Calculated properties

[PET-OMat-S (machine-learned potential)] Y₂OsNiSi₂Ge₂ (Pm, monoclinic): cell volume per atom = 18.1 A^3/atom
[EAM (force field)] ZrNi₂Cu (I4/mmm, tetragonal): cell volume per atom = 13.1 A^3/atom
[DFT-PBEsol] RhAl₄Ge (I4₁/amd, tetragonal): cell volume per atom = 17.4 A^3/atom
[MACE-MPA-0+D3(BJ) (machine-learned potential)] W₃MoS₈ (Pm, monoclinic): cell volume per atom = 17.6 A^3/atom
[r2SCAN+D3(BJ)] gamma-H₄NBr (P4/nmm, tetragonal): cell volume per atom = 10.7 A^3/atom; vs experimental value: volume 11.70 Å³/atom (diffraction)
[DFT-HSE06] AsSe (Fm-3m): cell volume per atom = 21.0 A^3/atom; vs experimental value: AsSe (P21/c): volume 26.63 Å³/atom (diffraction)
[PET-MAD-S 1.6 (machine-learned potential)] IrSn₄ (Ccce, orthorhombic): cell volume per atom = 23.2 A^3/atom; vs experimental value: IrSn4 (I41/acd): volume 22.66 Å³/atom (diffraction)
[PET-MAD-S 1.6 (machine-learned potential)] Hf4NbMoC6 (Amm2): cell volume per atom = 11.9 A^3/atom
[DFT-PBEsol] In₂GaTe₂Se (I4mm, tetragonal): cell volume per atom = 26.2 A^3/atom
[PET-OMat-S (machine-learned potential)] Ag2CdSiS3Te (Cm): cell volume per atom = 24.8 A^3/atom
[PET-OMat-S (machine-learned potential)] Mn2Fe5Co (R3m): cell volume per atom = 10.4 A^3/atom
[MACE-MPA-0 (machine-learned potential)] Ti2CrGa2 (P4/mbm): cell volume per atom = 15.8 A^3/atom